Within r²SCAN, the strontium titanium ruthenium oxide Sr4TiRuO8 (Cmmm) is found to have an atomic volume of 14 Å^3/atom. Within MACE-MPA-0+D3(BJ) (machine-learned potential), Mg2GeO4 (magnesium orthogermanate) (Pbam) is found to have an atomic volume of 10 Å^3/atom. Measurements on Mg2GeO4 (Fd-3m) find a volume of 10.01 Å³/atom (diffraction). the cesium gold phosphide Cs2AuP (Cmcm) was studied in DFT-LDA, where its atomic volume equals 32 Å^3/atom. Within PET-MAD-S 1.6+D3(BJ) (machine-learned potential), Hg3CdTe4 (Pc) is found to have an atomic volume of 35 Å^3/atom. ordered Hf0.5Zr0.5CoNiIn (P-4m2) was studied in r²SCAN, where its atomic volume equals 15 Å^3/atom. BiGaO3 (Cm) was studied in MACE-MPA-0 (machine-learned potential), where its atomic volume equals 14 Å^3/atom. Within GGA-PBEsol, the lead cadmium tin telluride PbCd3SnTe5 (Cm) is found to have an atomic volume of 29 Å^3/atom. Within HSE, the potassium rubidium bromide KRb5Br6 (Cm) is found to have an atomic volume of 42 Å^3/atom. Within GGA-PBEsol, the Au-Cu-Ag compound AuCuAg2 (P4/mmm) is found to have an atomic volume of 15 Å^3/atom. the Ni-Ag-In compound Ni2AgIn2 (P3m1) was studied in GGA-PBEsol, where its atomic volume equals 17 Å^3/atom. LiAgScAlSe4 (I-4) was studied in HSE, where its atomic volume equals 25 Å^3/atom. CsPrCdTe3 (Cmcm) was studied in MACE-MPA-0 (machine-learned potential), where its atomic volume equals 41 Å^3/atom. In the lab, it shows a volume of 38.59 Å³/atom (293 K, diffraction).